## CaGeO3 (R-3c)
r2SCAN, of the electrons alone, at long wavelengths results
refractive index: 2.013
birefringence: 0.025

## Sr2Cd2I (P63/mmc)
PBEsol results
resistivity at 300 K of a square wire 8 nm wide: 36.8 μΩ cm

## RbCdBO3 (P213)
a calculation of effective masses (r2SCAN on HSE06's structure, without spin-orbit coupling) results
hole mass in the lightest direction: 3.41 mₑ
hole mass in the heaviest direction: 3.41 mₑ
holes' distance to the next band at their edge: 0.22 eV
electrons' least distance to the next band, among the states near their edge: 2.86 eV
holes' least distance to the next band, among the states near their edge: 0.00 eV
distance from the electrons' edge to the other spin's: 0.00 eV

## KNa2Li(SO4)2 (P3)
r2SCAN results
formation energy: -2.00 eV per atom

## RbN4Br (I4/mmm)
HSE06 results
calculated least direct gap: 4.25 eV

## BiPdTe (P-3m1)
LDA results
magnetic moment: 0.00 μB per atom

## CuScAlO4 (Cm)
r2SCAN results
largest atomic moment: 0.71 μB
magnetisation: 0.16 T
size of the spin polarisation at Fermi level: 100 %
lead of parallel spins over the best other order: 30 meV per magnetic atom

## BaCdSbF (P4/nmm)
r2SCAN+rVV10 results
magnetic moment: 0.00 μB per atom

## InTe (P4/nmm)
r2SCAN+rVV10 results
formation energy: -0.29 eV per atom
experiment: InTe (I4/mcm): formation enthalpy -71.2 kJ/mol (298.15 K, direct synthesis in a calorimetric bomb)

## BiAcI (Cmcm)
the learned potential PET-MAD, at its own relaxed structure and not DFT's results
volume in a learned potential, at its own relaxed structure: 40.26 Å³ per atom
formation energy in a learned potential, at its own relaxed structures: -1.294 eV per atom
energy above rivals in a learned potential, at its own relaxed structures: 23 meV per atom

## Mg(BF4)F (Cmc21)
r2SCAN results
electronic permittivity: 1.69

## MgAg5Zn4 (C2221)
r2SCAN, from the optical spectrum results
plasma energy of the free electrons: 4.39 eV

## TlBa2BiS4 (C2/m)
r2SCAN+rVV10 results
density-of-states mass of the electrons: 0.61 mₑ
electron mass in the lightest direction: 0.23 mₑ
electron mass in the heaviest direction: 1.33 mₑ
electrons' distance to the next band at their edge: 0.20 eV
density-of-states mass of the holes: 0.39 mₑ
hole mass in the lightest direction: 0.25 mₑ

## NaLi2Br3 (Cmc21)
PBEsol, harmonic results
lowest optical phonon at Γ (negative if imaginary) by PBEsol: 38 cm⁻¹
highest phonon at Γ without the LO shift by PBEsol: 335 cm⁻¹
lowest phonon among the waves that double the cell (negative if imaginary) by PBEsol: 13 cm⁻¹
most imaginary phonon (negative, or 0 if there is none) by PBEsol: 0 cm⁻¹
top of the phonon spectrum by PBEsol: 366 cm⁻¹
mean phonon frequency by PBEsol: 161 cm⁻¹

## BiCl3 (P63)
r2SCAN+D4 results
formation energy: -1.19 eV per atom
experiment: BiCl3 (phase not stated): formation enthalpy -379.1 kJ/mol, or -0.9823 eV/atom (298 K)

## Ga2HfS4Cl2 (P-3m1)
r2SCAN+rVV10 results
calculated band gap: 1.61 eV